RPBE+D3 gives PbCaO<sub>2</sub> (100) (space group Pmma) (7.4 Å slab) an IP of 3.08 eV.

GGA-PBE predicts that the (010) surface of Al3PAs2 (space group Cc) (17.9 Å film) has an IP of 5.54 eV.

HSE predicts that an isolated sheet of SnGeSSe<sub>3</sub> (remark: doubtful) has an IP of 6.31 eV.

LDA gives an isolated sheet of PbS an IP of 4.74 eV.

LDA predicts that an isolated sheet of Sb<sub>4</sub>Se<sub>3</sub>Te<sub>3</sub> (space group Pm) (2-layer-thick film) (remark: doubtful) has an IP of 4.74 eV.

r²SCAN gives LiAlS<sub>2</sub> (11-20) (space group P3m1) (11.3 Å slab) an IP of 6.34 eV.

LDA predicts that Ga<sub>3</sub>NAs<sub>2</sub> (11-20) (space group P3m1) (5.6 Å slab) has an IP of 5.26 eV.

LDA predicts that CsI<sub>3</sub> (010) (space group Pnma) (13.6 Å slab) has an IP of 5.89 eV.

vdW-DF2 gives an isolated sheet of Cu<sub>2</sub>SO<sub>4</sub> (space group Fddd) (1-layer) an IP of 5.96 eV.

LDA predicts that the (11-20) face of akimotoite (MgSiO<sub>3</sub>) (7.1 Å slab) has an IP of 6.94 eV.

GGA-PBEsol predicts that the (101) surface of PtS (space group P42/mmc) (12.1 Å film) has an IP of 5.38 eV.

GGA-PBE predicts that MgCdZn<sub>4</sub>O<sub>6</sub> (010) (space group Cm) (10.0 Å slab) has an IP of 6.35 eV.

r²SCAN gives wurtzite ZnS (11-20) (space group P6<sub>3</sub>mc) (3.8 Å slab) an IP of 6.55 eV. When ZnS (phase not stated) is measured, the ionisation energy is 7.6 eV.

r²SCAN predicts that the (100) surface of Cd3SSeTe (space group Imm2) (6.6 Å film) has an IP of 5.61 eV.

PW91+SOC predicts that rocksalt LaAs (001) (space group Fm-3m) (9.3 Å slab) has an IP of 3.74 eV.

PBE+D3(BJ) gives a sheet of WSSe (space group P-3m1) (2 layers) an IP of 4.46 eV.

optB86b-vdW predicts that an isolated sheet of alpha-As<sub>2</sub>Te<sub>3</sub> (2-layer-thick film) has an IP of 4.87 eV.

WC predicts that SnGeO<sub>4</sub> (010) (space group Cmmm) (13.1 Å slab) has an IP of 7.39 eV.

RPBE gives MgTe<sub>3</sub> (100) (space group P-42<sub>1</sub>m) (11.7 Å slab) (remark: doubtful: the cells may differ in a second way, such as a distortion that only some of them made, so their differences needn't come from the stated change) an IP of 5.01 eV.

HSE06@PBE predicts that the (11-20) surface of LiBSe2 (space group P3m1) (7.0 Å film) has an IP of 5.30 eV.

LDA gives the (0001) surface of beta-Si3N4 (space group P63/m) (4.4 Å film) an IP of 6.10 eV.

PBE0@PBE gives Ta<sub>2</sub>O<sub>5</sub> (010) (space group Pmmn) (13.1 Å slab) an IP of 7.23 eV.

GGA-PBE gives orthorhombic CsPbBr<sub>3</sub> (010) (4.7 Å slab) an IP of 6.34 eV. Experiment gives CsPbBr3 (Pnma) an ionisation energy of 5.8 eV (film).

PBE+D3 gives rocksalt MgTe (001) (11.9 Å slab) an IP of 5.03 eV.